First-principles data

Within hybrid DFT (HSE06), Ta5V5Ru2 (Pmma) (2 + 2 superlattice) is found to have a V/N of 15.1 Å³/atom.

orthorhombic Ni-Sn compound Ni3Sn (Pmmn) was studied in DFT (r2SCAN), where its V/N equals 12.6 Å³/atom. In experiments on Ni3Sn (Fm-3m), the volume is 13.37 Å³/atom (diffraction).

CuPt-ordered GaInAs2 (R3m) was studied in DFT-PBEsol, where its V/N equals 25.5 Å³/atom.

Within DFT-PBEsol, orthorhombic aluminum indium selenide (AlInSe2) (Pmmm) ((3,3) superlattice) is found to have a V/N of 22.9 Å³/atom.

tetragonal Zn4S2SeTe (I-4) was studied in Stillinger-Weber (force field), where its V/N equals 22.8 Å³/atom.

Within PET-MAD-S 1.6 (machine-learned potential), hexagonal Sr-Pd-Au compound SrPdAu4 (P-6m2) is found to have a V/N of 20.9 Å³/atom.

Within r2SCAN+D3(BJ), trigonal Pt2NbTaSe6Te2 (P3m1) ((2,2) superlattice) is found to have a V/N of 23.3 Å³/atom.

Within DFT-PBEsol, monoclinic Y2Si3Ge3 (C2/m) ((2,2) superlattice) is found to have a V/N of 19.2 Å³/atom.

tetragonal Ta-Ti-W compound TaTiW2 (P4/mmm) ((1,1) superlattice) was studied in DFT (r2SCAN), where its V/N equals 16.4 Å³/atom.

monoclinic Cu6SiGe (P21/m) ((2,2) superlattice) was studied in DFT (r2SCAN), where its V/N equals 12.0 Å³/atom.

trigonal GaInNAs (P3m1) was studied in DFT (r2SCAN), where its V/N equals 19.0 Å³/atom.

Within DFT-PBEsol, hexagonal cerium copper silicide (CeCuSi) (P63/mmc) is found to have a V/N of 19.1 Å³/atom. Experimentally, it has a volume of 20.44 Å³/atom (diffraction).

tetragonal Ag-Au compound AgAu (P4/mmm) ((3,3) superlattice) was studied in EAM (force field), where its V/N equals 17.3 Å³/atom.

Within DFT (r2SCAN), orthorhombic NbTaNaLiSe6 (Amm2) ((2,2) superlattice) is found to have a V/N of 34.5 Å³/atom.

LaCeCu2Si2 (P-6m2) (2 + 2 superlattice) was studied in MACE-MPA-0 (machine-learned potential), where its V/N equals 20.7 Å³/atom.

Within PET-MAD-S 1.6 (machine-learned potential), trigonal barium calcium mercury germanide (BaCaHg2Ge2) (P-3m1) ((1,1) superlattice) is found to have a V/N of 26.8 Å³/atom.

CsNaZn2AsP (P4mm) (1 + 1 superlattice) was studied in hybrid DFT (HSE06), where its V/N equals 25.7 Å³/atom.

Within DFT-PBEsol, Pb3SnSeSTe2 (Pm) (2 + 2 superlattice) is found to have a V/N of 29.6 Å³/atom.

Within DFT-PBEsol, orthorhombic indium gallium bismuth arsenide (InGaBiAs) (Pmm2) ((1,1) superlattice) is found to have a V/N of 29.8 Å³/atom.

zincblende zinc selenide was studied in hybrid DFT (HSE06), where its V/N equals 23.1 Å³/atom. In the lab, it shows a volume of 22.76 Å³/atom (diffraction).

orthorhombic Nb-Pd-Pt compound Nb2Pd3Pt3 (Pmmm) ((1,1) superlattice) was studied in r2SCAN+D3(BJ), where its V/N equals 15.2 Å³/atom.

Within DFT (r2SCAN), tetragonal V-Zn-Al-Ga compound VZnAlGa (I-4m2) ((3,3) superlattice) is found to have a V/N of 14.2 Å³/atom.

Within hybrid DFT (HSE06), orthorhombic yttrium tantalate (Cmc21) is found to have a V/N of 13.2 Å³/atom. When YTaO4 (P2/c) is measured, the volume is 12.21 Å³/atom (diffraction).

rhombohedral molybdenum carbide (Mo4C3) (R-3m) was studied in hybrid DFT (HSE06), where its V/N equals 11.2 Å³/atom.